At the PET-OMat-S (machine-learned potential) level, Zr2CrN [P63/mmc, #194] (remark: not the ground state) shows a lowest optical phonon at the zone centre (negative if imaginary) of 46.21 cm⁻¹.
According to PET-OMat-S (machine-learned potential), WCoNi2Ge2 [P4mm] has a lowest optical phonon at the zone centre (negative if imaginary) of 86.49 cm⁻¹.
According to PBEsol, NaLi3ZrSe2S2 [Cmm2, #35] has a lowest optical phonon at the zone centre (negative if imaginary) of 66.14 cm⁻¹, an onset of strong absorption (10 per μm) of 3.433 eV, a reflectance at 589 nm of 15.73 %, a refractive index at 589 nm of 2.315, an extinction coefficient at 589 nm of 0.000 and a refractive index at 193 nm of 1.497.
According to Stillinger-Weber (force field), Hg4Zn2Se5Te [P3m1, #156] has a lowest optical phonon at the zone centre (negative if imaginary) of 22.37 cm⁻¹.
At the rev-vdW-DF2 level, rhombohedral S [R-3, #148] (under 1.5 GPa) shows a lowest optical phonon at the zone centre (negative if imaginary) of 116.8 cm⁻¹.
At the AM05 level, CaZnSeTe [R3m] shows a lowest optical phonon at the zone centre (negative if imaginary) of 23.48 cm⁻¹.
According to PET-OMat-S (machine-learned potential), BaEr2CuO5 [Immm, #71] has a lowest optical phonon at the zone centre (negative if imaginary) of 43.77 cm⁻¹.
According to PET-MAD-S 1.6+D3(BJ) (machine-learned potential), Sr2SnF8 [C2/m, #12] has a lowest optical phonon at the zone centre (negative if imaginary) of 90.19 cm⁻¹.
At the rVV10 level, C5H11NO2 [P21/c] (at 4 GPa) shows a lowest optical phonon at the zone centre (negative if imaginary) of 51.15 cm⁻¹.
According to EAM (force field), Pt2Pd2Ni5 [C2/m, #12] has a lowest optical phonon at the zone centre (negative if imaginary) of 84.30 cm⁻¹.
At the PBEsol level, GeSiO3 [P2/c] shows a lowest optical phonon at the zone centre (negative if imaginary) of 35.23 cm⁻¹, a mean electronic relative permittivity of 3.481 and a long-wavelength refractive index (mean over directions) of 1.866.
At the r²SCAN+D3(BJ) level, C3H6Cl6Si3 [P-1] (at 2 GPa) shows a lowest optical phonon at the zone centre (negative if imaginary) of 56.47 cm⁻¹.
At the PBEsol level, LiNO3 [R-3c] (+1% uniaxial strain along [1-100]) shows a lowest optical phonon at the zone centre (negative if imaginary) of 128.2 cm⁻¹, a mean electronic relative permittivity of 2.707 and a long-wavelength refractive index (mean over directions) of 1.645. Experimentally, unstrained LiNO3 (R-3c) has a refractive index of 1.429 (powder, at 589 nm, along c, grain immersion in white light).
According to PET-OMat-S (machine-learned potential), Pd4Ag3Sn2 [C2/m] has a lowest optical phonon at the zone centre (negative if imaginary) of 51.52 cm⁻¹.
At the HSE12s level, TiCo3B2 [P6/mmm, #191] (remark: doubtful: the cell isn't fully relaxed) shows a lowest optical phonon at the zone centre (negative if imaginary) of 138.0 cm⁻¹.
At the PBEsol level, NaZnF3 [R3c, #161] shows a lowest optical phonon at the zone centre (negative if imaginary) of 112.8 cm⁻¹.
According to MACE-MPA-0 (machine-learned potential), CuBi2O6 [C2] has a lowest optical phonon at the zone centre (negative if imaginary) of 76.02 cm⁻¹.
At the PBEsol level, NbW4Mo5 [P4/mmm, #123] shows a lowest optical phonon at the zone centre (negative if imaginary) of 56.85 cm⁻¹.
According to PBEsol, a two-dimensional crystal of PbFI (uniaxial ΔL/L0 = +1% along the in-plane direction orthogonal to a shortest lattice vector) has a lowest optical phonon at the zone centre (negative if imaginary) of 37.54 cm⁻¹.
According to PET-OMat-S (machine-learned potential), La2Pd4Pt2Al [C2/m, #12] has a lowest optical phonon at the zone centre (negative if imaginary) of 47.01 cm⁻¹.
At the PBEsol level, Hg2SiTe4 [I-42m, #121] shows a lowest optical phonon at the zone centre (negative if imaginary) of 35.55 cm⁻¹.
At the BEEF-vdW level, Hg2CdTe3 [P-3m1, #164] shows a lowest optical phonon at the zone centre (negative if imaginary) of -45.96 cm⁻¹.
At the SevenNet-l3i5 (machine-learned potential) level, Zr5FeZn4 [P4/mmm] (remark: doubtful: it relaxed to a cell whose proportions differ from the given one's by over 8%) shows a lowest optical phonon at the zone centre (negative if imaginary) of 22.64 cm⁻¹.
At the PBEsol level, Hf2RePt [P4/mmm, #123] shows a lowest optical phonon at the zone centre (negative if imaginary) of 99.91 cm⁻¹.
According to rVV10, C22H14 [P-1] (at 1 GPa) (remark: doubtful: the cell isn't fully relaxed) has a lowest optical phonon at the zone centre (negative if imaginary) of 47.98 cm⁻¹.
At the PET-OMat-S (machine-learned potential) level, TiNb3C4 [Pmm2, #25] shows a lowest optical phonon at the zone centre (negative if imaginary) of -79.64 cm⁻¹.
According to PBEsol, HgZn3Se2Te2 [Pmm2, #25] has a lowest optical phonon at the zone centre (negative if imaginary) of 23.40 cm⁻¹.
At the MACE-MPA-0 (machine-learned potential) level, Fe6PtPd [Fm-3m] shows a lowest optical phonon at the zone centre (negative if imaginary) of 82.95 cm⁻¹.
According to PBEsol, InAlS3 [R3c, #161] (-1% isotropic strain within the (0001) plane) has a lowest optical phonon at the zone centre (negative if imaginary) of 85.95 cm⁻¹, a mean electronic relative permittivity of 8.263 and a long-wavelength refractive index (mean over directions) of 2.874.
According to PBEsol, KCrS2O8 [P-3, #147] has a lowest optical phonon at the zone centre (negative if imaginary) of 83.25 cm⁻¹.
At the MACE-MPA-0 (machine-learned potential) level, Mg3Sc2Co2 [C2/m] shows a lowest optical phonon at the zone centre (negative if imaginary) of 110.2 cm⁻¹.
At the PBEsol level, ZnCoAl4O8 [F-43m] shows a lowest optical phonon at the zone centre (negative if imaginary) of 189.4 cm⁻¹.